{"formula": "SnK2F6", "sg": "P-3m1", "xc": "vdW-DF-cx", "cell volume per atom [Å³/atom]": 15.7}
{"formula": "Ta2LuYO8", "sg": "I-4", "xc": "r²SCAN", "cell volume per atom [Å³/atom]": 12.1}
{"formula": "S", "sg": "I4/mmm", "case": "pressurized to 2 GPa", "xc": "r2SCAN+rVV10", "cell volume per atom [Å³/atom]": 20.7, "experiment": "S (Fddd) at ambient pressure: volume 25.32 Å³/atom (diffraction)"}
{"formula": "Sn8AuPt3", "sg": "R-3", "case": "pressurized to 1.5 GPa", "xc": "PBEsol", "cell volume per atom [Å³/atom]": 23.1}